DFT results

Compound  Space group  Case  measured  Functional  Remark  Result
Ge5Si  P-3m1  -3% (0001) biaxial strain  -  DFT-PBEsol  -  average volume per atom 21.4 Å^3/atom
AlNb2Zr3  R32  -  -  DFT-PBEsol  -  electronic density of states near the Fermi level (within about 0.2 eV) 1.163 states/eV per atom
PbSi2C2Sn  P3m1  -  -  SevenNet-l3i5 (machine-learned potential)  -  VRH shear modulus G 16.56 GPa; polycrystalline Young's modulus (Hill) 46.71 GPa; elastic stiffness constant C11 157.8 GPa; elastic stiffness constant C12 81.66 GPa; elastic stiffness constant C13 49.43 GPa; elastic stiffness constant C33 123.4 GPa
Ba2LaNi3O7  Pmmm  -  -  DFT-r2SCAN  -  highest spin moment of any atom 1.500 μ_B
Br2HKMg  Pmmm  -  -  DFT (LDA)  without LO-TO splitting  ω_max(Γ) 1342 1/cm
LiNbS3  R3c  -4.5% (0001) biaxial strain  -  r2SCAN+D3(BJ)-ATM  doubtful  average electron effective mass 1.02 m_e
ScB3N4  Imm2  at 3 GPa  -  DFT (LDA)  -  average electron effective mass 0.60 m_e
spinel trizirconium tetranitride  -  -  -  DFT-PBEsol  -  lowest zone-center optical phonon frequency (negative if imaginary) 79.64 1/cm; ne − no 0.000
N3Nb2Ta  Cm  -1.6% (001) biaxial strain  -  PET-OMAD-S (machine-learned potential)  -  average volume per atom 10.4 Å^3/atom
Bi3SbTe6  R-3m  -  -  optB86b-vdW  -  average volume per atom 34.1 Å^3/atom
Co3Ni5Si8  Pm  -2% uniaxial strain along [001]  -  DFT-PBE  -  electronic density of states near the Fermi level (within about 0.4 eV) 0.322 states/eV per atom; strain energy 1.488 meV/atom; applied uniaxial stress (σ > 0 for tension) -1.941 GPa
BaFeO10V3  P-1  -  -  PBE+U  -  highest spin moment of any atom 4.190 μ_B
cubic BaZrO3  Pm-3m  -  -  PET-OMat-S (machine-learned potential)  -  bulk modulus 148 GPa
CrMoO6  Amm2  +0.75% (001) biaxial strain  -  DFT-PBEsol  -  average electron effective mass 0.93 m_e
BiSbSe3  -  2D form  -  DFT (LDA)  -  average electron effective mass 0.11 m_e
GeTiO4  F-43m  -1.5% biaxial strain in the (001) plane  -  DFT-r2SCAN  -  average volume per atom 22.8 Å^3/atom
PbBiFeTiO6  Imm2  -  -  DFT-r2SCAN  -  distance from lead to the furthest atom in its first coordination sphere 2.796 Å
O3SnZr2  P-6m2  in the unit cell of Zr2PbO3  -  DFT-PBEsol  -  ⟨dNN⟩ 2.324 Å; average distance from the Sn site to its 12 nearest neighbors 3.070 Å
LiSe2V  R-3m  -  -  DFT-PBEsol  -  ΔEf -0.88 eV atom⁻¹
Fe2Pt3Pd3  P4mm  on the lattice of Fe2Pt3Ni3  -  DFT-PBE  -  magnetic moment per atom 1.01 Bohr magnetons per atom
Mo2N  I41/amd  -0.5% biaxial strain in the (001) plane  unstrained Mo2N (I41/amd): volume 11.76 Å³/atom (diffraction)  PET-OMat-S (machine-learned potential)  -  average volume per atom 12.0 Å^3/atom
C4NbTi3  R-3m  +2% (0001) biaxial strain  -  DFT-PBE  -  electronic density of states near the Fermi level (within about 0.2 eV) 0.243 states/eV per atom
O8Si2SnTi  P3  under 4.5 GPa  -  MACE-MPA-0 (machine-learned potential)  -  average volume per atom 17.3 Å^3/atom
wurtzite lithium chloride  -  -2.4% (0001) biaxial strain, out-of-plane dimension fixed  unstrained LiCl (rock-salt, Fm-3m): band gap 9.5 eV (approximate)  GW (G0W0 from LDA)  -  calculated minimum direct band gap 9.095 eV